| Crystal | Space group | lab value | Method | Remark | Debye velocity vD [km s⁻¹] | Maximum speed of sound in any direction [km s⁻¹] | Minimum sound velocity over all directions [km s⁻¹] | Zac (polycrystalline) [MRayl] | Amorphous limit of the lattice thermal conductivity at room temperature from the Cahill model [W/m-K] |
|---|---|---|---|---|---|---|---|---|---|
| monoclinic SnRhS | P21/c | - | r²SCAN | - | 3.46 | 5.89 | 2.62 | 40.8 | 0.83 |
| SbSeI | Pnma | - | r²SCAN+D3 | - | 1.47 | 3.19 | 1.03 | 13.7 | 0.28 |
| monoclinic gallia | - | - | r²SCAN | - | 4.04 | 7.77 | 2.83 | 41.3 | 1.32 |
| hexagonal caesium auride oxide | P63/mmc | - | r²SCAN+rVV10 | - | 0.94 | 2.34 | 0.48 | 10.9 | 0.19 |
| kyawthuite (bismuth antimonate) | - | - | r²SCAN | - | 2.98 | 6.19 | 1.88 | 39.2 | 0.93 |
| monoclinic BaMn2O9As2 | C2 | - | r²SCAN+U | - | 2.78 | 5.81 | 2.13 | 20.7 | 0.83 |
| monoclinic Mg2Ge3O8 | C2/m | - | r²SCAN | - | 3.89 | 8.66 | 1.88 | 34.8 | 1.33 |
| monoclinic Ni3Ca2O8 | C2/m | - | r²SCAN | - | 4.11 | 7.75 | 2.59 | 31.8 | 1.29 |
| delta-ULu6O12 | - | - | r²SCAN | - | 2.82 | 5.28 | 2.00 | 48.1 | 0.90 |
| hexagonal SrAs2O6 | P63/mcm | - | r²SCAN | - | 3.89 | 7.62 | 2.92 | 32.1 | 1.17 |
| rock-salt strontia | Fm-3m | - | r²SCAN | - | 3.83 | 6.05 | 3.33 | 29.5 | 0.94 |
| chalcopyrite cadmium silicon diarsenide | - | - | r²SCAN | - | 2.90 | 5.08 | 2.03 | 24.0 | 0.63 |
| trigonal MnBaTeO6 | P312 | - | r²SCAN | - | 3.28 | 6.57 | 2.33 | 29.7 | 0.95 |
| monoclinic GaK3O3 | C2/m | - | r²SCAN | - | 2.63 | 5.65 | 1.59 | 14.7 | 0.72 |
| Cu2Nb2O7 | P-1 | - | r²SCAN+U | - | 2.96 | 6.95 | 2.09 | 24.6 | 0.94 |
| orthorhombic ZnCa2Te2S | Cmc21 | - | r²SCAN | - | 2.63 | 4.64 | 2.06 | 16.7 | 0.50 |
| cubic MoSc3N4 | I-43m | - | r²SCAN | - | 6.19 | 9.37 | 5.49 | 50.5 | 1.57 |
| orthorhombic Gd2NaSe3 | Immm | - | r²SCAN | metallic, and in good metals electrons carry most of the heat | 2.60 | 4.91 | 1.94 | 25.9 | 0.55 |
| orthorhombic GaY2Te | Cmcm | - | r²SCAN | metallic, and in good metals electrons carry most of the heat | 2.94 | 5.23 | 2.37 | 26.8 | 0.59 |
| monoclinic TiSi2O6 | C2/c | - | r²SCAN | - | 5.25 | 8.69 | 4.30 | 25.8 | 1.42 |
| calcite-type ScBO3 | R-3c | - | r²SCAN | - | 5.50 | 10.38 | 4.23 | 31.6 | 1.57 |
| tetragonal silver aluminium telluride | I-42d | - | r²SCAN | - | 2.02 | 3.87 | 1.41 | 19.3 | 0.40 |
| double perovskite Ba2ScTaO6 | Fm-3m | - | r²SCAN | - | 4.23 | 6.53 | 3.80 | 46.2 | 1.14 |
| diopside (calcium magnesium disilicate) | - | mean speed of sound 4.989 km/s (measured elastic constants) | r²SCAN | - | 5.22 | 9.42 | 4.13 | 26.4 | 1.46 |